When Tl3Hf7TaSb4S24 (No. 149) is calculated with r²SCAN, the incompressibility is 25 GPa. We ran r²SCAN+rVV10 on the (0001) surface of Bi2Pd5Te6Br2 (P-3m1) and found that its surface energy γ is 0.12 J/m^2. In experiments on MgGeN2 (Pna21), the band gap is 4.28 eV (film, optical transmittance). We ran HSE on MgGeN2 (No. 122) and found that its computed E_g is 3.96 eV. When Lu2HfO4S (No. 166) is calculated with DD-r²SCANH with spin-orbit coupling, the computed E_g is 5.32 eV. We ran r²SCAN on Hf4Ir2Pd2Sn2SbAs (No. 160) and found that its cell volume per atom is 20.5 Å^3/atom. We ran r²SCAN on the (001) facet of Ta2OsHg (No. 129) (remark: on (001), next to Hg) and found that its r2SCAN final-state (FS) energy of H2O split into neighbouring adsorbates is 0.73 eV. We ran r²SCAN+rVV10 on RbMgSiTe3 (No. 12) and found that its net spin moment is 0.00 μB per atom. When RbSc7Ta2B16O2 (No. 187) is calculated with r²SCAN+rVV10, the theoretical density is 5.56 g/cm3, the formation energy ΔE_cp relative to the most competing phases is 54 meV/atom, the cohesive energy is 6.69 eV per atom and the DOS at E_F is 0.15 per eV per atom. We ran r²SCAN on Cs2NaFe2Co10As36 (P-3) and found that its cell volume per atom is 17.0 Å^3/atom. When Tl2Al(BO3)3 (C2/c) is calculated with r²SCAN+rVV10, the cell volume per atom is 10.0 Å^3/atom. We ran r²SCAN on FeCo2NiPt2 (Cmmm) and found that its cell volume per atom is 12.7 Å^3/atom. We ran r²SCAN+rVV10 on Li2GaC3 (No. 164) and found that its theoretical density is 2.92 g/cm3, its formation energy ΔE_cp relative to the most competing phases is 95 meV/atom, its cohesive energy is 4.97 eV per atom and its DOS at E_F is 0.20 per eV per atom. We ran r²SCAN on MnCoNiGe (No. 216) and found that its theoretical density is 8.43 g/cm3, its cohesive energy is 4.41 eV per atom and its DOS at E_F is 0.25 per eV per atom. When the (110) facet of LiMg12Ni4TcO18 (No. 129) (on: cation) is calculated with r²SCAN+U, the E_ad of CO on a metal(loid) cation is -0.42 eV, the E_ad of H2O on a metal(loid) cation is -0.67 eV and the cation-site adsorption energy of CO relative to that of H2O is 0.26 eV. When La2YO4Br (P4/mmm) is calculated with r²SCAN, the net spin moment is 0.00 μB per atom. When a neutral missing oxygen atom in Sn4W4O17 (No. 1) is calculated with r²SCAN+U, the ΔM_tot per vacancy is 0.00 Bohr magnetons. When Nb4MoGe5Sb5 (No. 85) is calculated with r²SCAN, the cell volume per atom is 18.9 Å^3/atom. When the (101) facet of Hg3CdIn2O4(BO3)2 (No. 55) is calculated with r²SCAN, the surface energy γ is 0.64 J/m^2. When W(N3)6 (No. 147) is calculated with G0W0 with spin-orbit coupling, the computed E_g is 3.48 eV. When CdSb2O4 (No. 135) is calculated with r²SCAN, the cell volume per atom is 17.9 Å^3/atom. We ran r²SCAN on BaAl2ZrO6 (No. 2) and found that its formation energy per atom is -3.43 eV per atom. We ran r²SCAN on the (1-11) surface of Sr16Bi8Sc7RhO48 (P-1) and found that its surface energy γ is 1.27 J/m^2. We ran r²SCAN on CdP2H (No. 13) and found that its theoretical density is 3.53 g/cm3 and its cohesive energy is 2.66 eV per atom. We ran r²SCAN on Fe5Ir4Al (No. 65) and found that its cell volume per atom is 13.2 Å^3/atom. We ran r²SCAN on the (10-10) facet of Si3TeO9 (No. 176) and found that its surface energy γ is 1.16 J/m^2. When La11Se12S4 (No. 81) is calculated with GGA-PBEsol, the net spin moment is 0.00 μB per atom. We ran r²SCAN on the (100) facet of Cu6CdAl8ThO24 (No. 200) (remark: may be polar) and found that its surface energy γ is 1.74 J/m^2. When Mn4GeSi3 (No. 146) is calculated with r²SCAN, the theoretical density is 6.40 g/cm3, the formation energy ΔE_cp relative to the most competing phases is 70 meV/atom, the cohesive energy is 4.09 eV per atom and the DOS at E_F is 0.29 per eV per atom. When the (101) facet of ThNi (No. 63) is calculated with r²SCAN, the E_vac − E_F is 3.00 eV. We ran r²SCAN on ScNi4As2 (No. 136) and found that its theoretical density is 7.76 g/cm3, its formation energy ΔE_cp relative to the most competing phases is -20 meV/atom, its cohesive energy is 4.65 eV per atom and its DOS at E_F is 0.62 per eV per atom. We ran r²SCAN on AgPb2Nb3O10 (No. 44) and found that its E_ST (hole) is 0.40 eV and its STH level depth is 0.92 eV. When HfSbN (No. 63) is calculated with r²SCAN, the net spin moment is 0.00 μB per atom.